Simulation summary

## strontium tin sulfide (Sr₃SnS) (Pm-3m)
LDA results
bulk modulus: 40 GPa

## C₄H₇BrINS₂ (Cc)
rVV10 results
volume: 13.9 Å³ per atom
observed: volume = 14.56 Å³/atom (293 K, diffraction)

## RbCaH3 (Pm-3m), +2.4% biaxial strain in the (001) plane
HSE06 results
density: 2.212 g/cm³
mean distance to the nearest neighbour: 2.470 Å
shortest distance from Rb to its first shell of neighbours: 3.227 Å
longest distance from Rb to its first shell of neighbours: 3.280 Å
strain normal to the (001) plane: -0.988 %

## silver calcium iodide (Ag₂CaI₄) (C2/m)
r²SCAN results
mean electron mass: 0.33 electron masses